Computed values

Within r2SCAN+SOC, monoclinic PdRhRu$_{12}$ (space group P2/m, monoclinic) is found to have a density of states within about 0.4 eV of the Fermi level of 1.061 states/eV per atom.
Within DFT (PBEsol), orthorhombic HfTi$_7$N$_4$ (space group Imm2, orthorhombic) is found to have a density of states within about 0.4 eV of the Fermi level of 0.500 states/eV per atom, a shear modulus (Hill average) of 120.4 GPa, a Young's modulus (Hill average) of 304.5 GPa, a Poisson's ratio (Hill average) of 0.264, a longitudinal speed of sound in a polycrystal of 7.699 km/s and a transverse speed of sound in a polycrystal of 4.358 km/s.
Within MS2, monoclinic Sr$_3$Al$_2$Sn$_4$ (space group C2/m, monoclinic) is found to have a density of states within about 0.4 eV of the Fermi level of 0.201 states/eV per atom.
Within DFT (r2SCAN), L10 NiPt (space group P4/mmm) is found to have a density of states within about 0.4 eV of the Fermi level of 1.043 states/eV per atom, a spin polarisation near the Fermi level of -56.33 % and a largest spin moment on one atom of 0.906 μB. In experiments on Ni0.5Pt0.5 (alloy, Fm-3m), the ordered moment is 0.28 μB (for Ni, magnetic diffuse neutron scattering).